compound	space group	theory	result	measured
CuH$_{10}$C$_{10}$P$_{2}$O$_{2}$I	C2	r2SCAN+rVV10	bandgap pressure coefficient α$_{P}$ -79.7 meV/GPa; theoretical volume deformation potential of the band gap a$_{V}$ 0.92 eV; theoretical hydrostatic deformation potential of the lowest direct gap (dE/d ln V) 1.32 eV; B 11.6 GPa	-
SrAgAl3	I4mm	DFT-r2SCAN	Sr 4d partial density of states at the Fermi level per eV per Sr atom 0.38; Ag 4d partial density of states at the Fermi level per eV per Ag atom 0.052; Al 3p partial density of states at the Fermi level per eV per Al atom 0.32	-
Ga$_{5}$Ba$_{5}$Sb	P-6m2	DFT-r2SCAN	Ba 5d partial density of states at the Fermi level per eV per Ba atom 0.30; Ga 4s partial density of states at the Fermi level per eV per Ga atom 0.020; Ga 4p partial density of states at the Fermi level per eV per Ga atom 0.14; Sb 5s partial density of states at the Fermi level per eV per Sb atom 0.004; Sb 5p partial density of states at the Fermi level per eV per Sb atom 0.023	-
ThPb$_{2}$Ba$_{3}$O$_{9}$	P-3m1	DFT-r2SCAN	E above hull 36 meV/atom; cohesive energy (E$_{coh}$) 5.36 eV per atom; mass per unit volume 7.89 g/cc; heat of formation with spin-orbit effects included -2.447 eV per atom	-
PdLu$_{2}$BaO$_{5}$	P4/mbm	DFT-r2SCAN	E above hull 37 meV/atom; cohesive energy (E$_{coh}$) 6.14 eV per atom; mass per unit volume 9.32 g/cc	-
NaNiC$_{2}$O$_{6}$	R-3	r2SCAN+U	ε$_{2}$^inter(3 eV) 0.75; ε$_{2}$^inter(5 eV) 0.57	-
Fe$_{2}$YBa$_{3}$O$_{9}$	P3m1	r2SCAN+U	m$_{e}$* (DOS) 6.5 mₑ; N$_{c}$ at room temperature 4.1e+20 per cm³; energy of the next same-spin conduction band above the lowest conduction band 0.13 eV; spin splitting between the conduction band edges 0.48 eV; effective mass of a hole (m*$_{h}$) 8.3 mₑ; hole DOS mass m$_{dh}$ 9.2 mₑ	-
Sr2MgTeO6	C2/m	DFT-r2SCAN	⟨q$_{Bader}$⟩(Sr) 1.63 e; ⟨q$_{Bader}$⟩(Mg) 1.77 e; ⟨q$_{Bader}$⟩(Te) 3.46 e; ⟨q$_{Bader}$⟩(O) -1.42 e	-
RaBe2As2	I4/mmm	DFT-r2SCAN	effective mass of holes in the a–b plane 0.27 mₑ; hole effective mass along the c axis 0.99 mₑ	-
Ti4VO8	P1	DFT-HSE06	theoretical direct band gap 1.42 eV	-
RbAg$_{3}$CdC$_{6}$N$_{6}$	P312	DFT-r2SCAN	effective mass of holes in the a–b plane 1.7 mₑ; hole effective mass along the c axis 3.1 mₑ	-
GaMnSr$_{2}$O$_{5}$	Fmmm	r2SCAN+U	bandgap pressure coefficient α$_{P}$ 27.5 meV/GPa; theoretical volume deformation potential of the band gap a$_{V}$ -3.31 eV; theoretical hydrostatic deformation potential of the lowest direct gap (dE/d ln V) -6.38 eV; fractional change in magnetic moment per fractional change in volume 0.25; B 121 GPa	-
Zn$_{2}$Ni$_{3}$P	R-3m	DFT-r2SCAN	ΔE$_{f}$ -0.33 eV per atom	-
Ga$_{4}$Co$_{4}$Y$_{3}$	I-43m	DFT-r2SCAN	Y 4d partial density of states at the Fermi level per eV per Y atom 0.69; Co 3d partial density of states at the Fermi level per eV per Co atom 0.87; Ga 4s partial density of states at the Fermi level per eV per Ga atom 0.029; Ga 4p partial density of states at the Fermi level per eV per Ga atom 0.31	-
LiC4PN4F2	Pbcm	DFT-r2SCAN	ΔE$_{f}$ -0.35 eV per atom	-
Al$_{20}$Cr$_{2}$Gd	Fd-3m	DFT-r2SCAN	Gd 5d partial density of states at the Fermi level per eV per Gd atom 0.53; Gd 4f partial density of states at the Fermi level per eV per Gd atom 0.14; Cr 3d partial density of states at the Fermi level per eV per Cr atom 0.90; Al 3p partial density of states at the Fermi level per eV per Al atom 0.22	-
Ca2Zn12Ga5	R-3m	DFT-r2SCAN	ε$_{2}$^inter(0.5 eV) 137; ε$_{2}$^inter(0.75 eV) 102; ε$_{2}$^inter(1 eV) 76; ε$_{2}$^inter(1.25 eV) 65; ε$_{2}$^inter(1.5 eV) 50; ε$_{2}$^inter(2 eV) 34	-
IrMoNbHf	F-43m	DFT-r2SCAN	modulus of rigidity (G) 108 GPa; elastic modulus 279 GPa; Poisson ratio 0.30; mass per unit volume 13.8 g/cc; B 229 GPa; universal elastic anisotropy (A$_{U}$) 0.35	-
Zr3Co2Si4	C2/m	DFT-r2SCAN	resistivity × MFP, worst axis 55.6 ×10⁻¹⁶ Ω m²	-
Al$_{4}$Ca$_{5}$	C2/m	DFT-r2SCAN	Ca 3d partial density of states at the Fermi level per eV per Ca atom 0.42; Al 3p partial density of states at the Fermi level per eV per Al atom 0.74	-
Al$_{7}$MgBa$_{2}$	P-4m2	DFT-r2SCAN	modulus of rigidity (G) 38.7 GPa; elastic modulus 92.8 GPa; Poisson ratio 0.20; mass per unit volume 3.33 g/cc; B 50.9 GPa; universal elastic anisotropy (A$_{U}$) 0.14	-
Cu3SnO4	I-42m	r2SCAN+U	real part ε$_{1}$ of the complex permittivity for 633 nm light 2.0; Im(ε) at 633 nm 2.4	-
Sn$_{2}$Pd$_{4}$LaCa	P-6m2	DFT-r2SCAN	resistivity × MFP, worst axis 17.5 ×10⁻¹⁶ Ω m²	-
W$_{3}$ZrCs$_{2}$O$_{12}$	C2	DFT-HSE06	theoretical direct band gap 4.42 eV; theoretical band gap including spin-orbit coupling 4.35 eV; theoretical smallest direct gap including spin–orbit coupling (SOC) 4.39 eV	CsZr0.5W1.5O6 (alloy, Fd-3m): band gap 3.5 eV (diffuse reflectance)